DFT results

With r²SCAN, we obtain for Ti4Pt3NiGe4 [R3m] a lowest optical phonon at the zone centre (negative if imaginary) of 59.29 cm⁻¹, a mean lattice thermal conductivity at 300 K of 15.33 W/(m K), a lattice thermal conductivity across the c axis at 300 K of 17.72 W/(m K) and a mean lattice thermal conductivity at 300 K with a single isotope of each element of 15.73 W/(m K). With RPA@r2SCAN, we obtain for Pt2CuGa2 [P-3m1] a formation energy of -0.49 eV per atom. Calculations on AlGa₂NSb₂ [#156] with r²SCAN yield a density of 5.089 g/cm³, a mean distance to the nearest neighbour of 2.318 Å, a lattice constant a of 4.002 Å, a lattice constant c of 9.972 Å and a mean distance from the N site to its 4 nearest neighbours of 2.246 Å. With HSE06, we obtain for rock-salt tantalum carbide [#225] (-0.5% biaxial strain in the (110) plane) a calculated band gap of 0.00 eV. With TPSS, we obtain for InZnScY [#216] a formation energy of -0.42 eV per atom. Calculations on cubic double perovskite strontium aluminum tantalate with r2SCAN+rVV10 yield a formation energy of -3.44 eV per atom. Calculations on BiSr₂Cl [#166] with BEEF-vdW yield an electron effective mass of 0.17 electron masses. With HSE06, we obtain for Fe3Ge [Fm-3m] (+2.4% uniaxial strain along [111]) a density of states within about 0.2 eV of the Fermi level of 0.430 states/eV per atom, a spin polarisation near the Fermi level of -49.20 %, a largest spin moment on one atom of 2.986 μB, an energy relative to the unstrained cell of -17.40 meV/atom and a uniaxial stress, positive in tension of -2.233 GPa. When unstrained Fe3Ge (Pm-3m) is measured, the ordered moment is 2.2 μB (for Fe, by magnetisation measurements). With PBEsol, we obtain for KRbNaInF6 [F-43m] a lowest optical phonon at the zone centre (negative if imaginary) of -65.54 cm⁻¹. With HSE06, we obtain for PtNiMoTa [#47] a calculated band gap of 0.00 eV. Calculations on Pd₃Ni₃Na₄ [#8] with PBEsol yield a magnetic moment of 0.16 μB per atom. With HSE06, we obtain for L12 CuAu₃ (-4.5% uniaxial strain along [111]) a uniaxial stress, positive in tension of -5.554 GPa.